Simulation summary

Nb6IrPt (space group Pm-3); LDA; mean atomic volume 16.5 Å^3/atom
trigonal Al3P2As (space group P3m1); r2SCAN; mean atomic volume 21.2 Å^3/atom
orthorhombic Ca2Ag3 (space group Immm); PBEsol; mean atomic volume 23.5 Å^3/atom
orthorhombic RuB2, -0.5% biaxial strain parallel to (010); PBEsol; mean atomic volume 8.8 Å^3/atom [experimental value: unstrained RuB2 (Pmmn): volume 8.97 Å³/atom (diffraction)]
hexagonal V4ZnC2Sb (space group P-6m2); r2SCAN+SOC; mean atomic volume 12.7 Å^3/atom
monoclinic Ge5C (space group P21); r2SCAN (remark: doubtful: it relaxed to a cell whose proportions differ from the given one's by over 8%); mean atomic volume 17.3 Å^3/atom
NbRuIrMo (space group Pmmm); HSEsol; mean atomic volume 14.7 Å^3/atom
hexagonal AgCuGa2O4 (space group P-6m2), 3 GPa; r2SCAN-L; mean atomic volume 11.4 Å^3/atom
Rb2ZnSe2 (space group Ibam); MACE-MPA-0+D3(BJ) (machine-learned potential); mean atomic volume 31.3 Å^3/atom
tetragonal ScIrCoIn (space group I-4m2); HSE06; mean atomic volume 15.7 Å^3/atom
monoclinic InBiSe4 (space group P2/c); PBEsol; mean atomic volume 29.5 Å^3/atom
cubic ZnAu2Sn (space group Fm-3m); r2SCAN; mean atomic volume 18.9 Å^3/atom
tetragonal TiTaAu (space group P4/nmm); SCAN; mean atomic volume 16.8 Å^3/atom
4H-ZnS (space group P63mc), -1.2% uniaxial strain parallel to [11-20]; AM05; mean atomic volume 19.3 Å^3/atom [experimental value: unstrained ZnS (4-layer polytype, P63mc): volume 19.81 Å³/atom (diffraction)]
monoclinic BaTaNbO6 (space group Cm); AM05; mean atomic volume 15.6 Å^3/atom
La3N2Se (space group C2/m); r2SCAN; mean atomic volume 21.5 Å^3/atom